{"formula": "(0 0 1) GaTiRh2 surface", "sg": "C2/m, no. 12", "xc": "RPBE", "adsorption energy of CO by RPBE [eV]": -1.10}
{"formula": "La3AgSb2Te2", "sg": "Cc", "case": "(110) surface", "xc": "r2SCAN+rVV10", "remark": "may be polar", "surface energy [J/m²]": 0.92}
{"formula": "NbHfO4", "sg": "P-1, no. 2", "xc": "r2SCAN meta-GGA", "formation energy [eV per atom]": -3.28}
{"formula": "Bi2Ba3O8", "sg": "R-3m, no. 166", "xc": "r2SCAN meta-GGA", "density [g/cm³]": 6.59, "energy above competing phases [meV/atom]": 99, "cohesive energy [eV/atom]": 4.49}
{"formula": "(1 0 -2) AlScMgCa2SiO8 surface", "sg": "P21/m, no. 11", "xc": "r2SCAN meta-GGA", "surface energy [J/m²]": 1.46}
{"formula": "Mo10As7", "sg": "Pm, no. 6", "xc": "r2SCAN meta-GGA", "volume [Å³ per atom]": 17.4}
{"formula": "BeMgSiC2", "sg": "P3m1, no. 156", "xc": "HSE06+D3", "formation energy [eV per atom]": -0.20}
{"formula": "GaMnNb4Si2", "sg": "I4/mcm, no. 140", "xc": "r2SCAN meta-GGA", "largest atomic moment [μB]": 2.90, "magnetisation [T]": 0.00, "size of the spin polarisation at Fermi level [%]": 0.00, "lead of parallel spins over the best other order [meV per magnetic atom]": -29}
{"formula": "Zr7N8", "sg": "P-3m1", "xc": "r2SCAN meta-GGA", "net magnetic moment [μB per atom]": 0.00}
{"formula": "(2 0 -1) Sn4RhLa4 surface", "sg": "C2/m, no. 12", "xc": "r2SCAN meta-GGA", "surface energy [J/m²]": 0.62}
{"formula": "LiY7Cu16O32", "sg": "P1", "xc": "HSE06 hybrid DFT", "density [g/cm³]": 5.94, "energy above competing phases [meV/atom]": 47}
{"formula": "AgAc3S2", "sg": "Cmcm, no. 63", "xc": "r2SCAN+rVV10", "bulk modulus [GPa]": 65}
{"formula": "beryllium tungstate (BeWO4)", "sg": "P3121, no. 152", "xc": "r2SCAN meta-GGA", "formation energy [eV per atom]": -2.49}
{"formula": "Al2MoTiSi2", "sg": "Pmma, no. 51", "xc": "r2SCAN meta-GGA", "formation energy [eV per atom]": -0.36}
{"formula": "Ni3Pt8Zn", "sg": "P-3m1", "xc": "r2SCAN meta-GGA", "net magnetic moment [μB per atom]": 0.00}
{"formula": "wurtzite ZnO", "sg": "P63mc", "xc": "r2SCAN's harmonic phonons", "zero-point shift of the gap at a fixed lattice, with r2SCAN's phonons [meV]": -217, "shift of the gap at 300 K at a fixed lattice, with r2SCAN's phonons [meV]": -288}
{"formula": "ZnSBr2", "sg": "C2, no. 5", "xc": "a hybrid's calculation of manganese's light (HSE06 ΔSCF on r2SCAN+U's structure, scaled to measurement)", "energy of Mn²⁺'s emission [eV]": 2.33}
{"formula": "SnTe", "sg": "I4/m", "xc": "r2SCAN+rVV10", "volume [Å³ per atom]": 34.7, "lab value": "SnTe (Fm-3m): volume = 31.55 Å³/atom (diffraction)"}
{"formula": "(1 0 0) Ni3Ce surface", "sg": "Pmma, no. 51", "case": "no spin", "xc": "r2SCAN+rVV10", "surface energy [J/m²]": 1.90}
{"formula": "CaSr2F6", "sg": "I4/mmm, no. 139", "xc": "r2SCAN+U, scaled to measurement", "energy of Mn²⁺'s emission from r2SCAN+U [eV]": 2.37}
{"formula": "(2 1 5) Ru2V2Ti surface", "sg": "I4/mmm, no. 139", "xc": "r2SCAN meta-GGA", "work function [eV]": 3.96}
{"formula": "BaCaIr4", "sg": "P-3m1", "xc": "r2SCAN meta-GGA", "bulk modulus [GPa]": 158}
{"formula": "BiSr3N", "sg": "Pm-3m, no. 221", "xc": "r2SCAN meta-GGA", "volume [Å³ per atom]": 28.5}
{"formula": "ordered Cd0.5Zn0.5BeTe2", "sg": "I-4, no. 82", "xc": "HSE06 with spin-orbit coupling where it matters, at 300 K", "density-of-states mass of the holes in HSE06 [mₑ]": 0.59}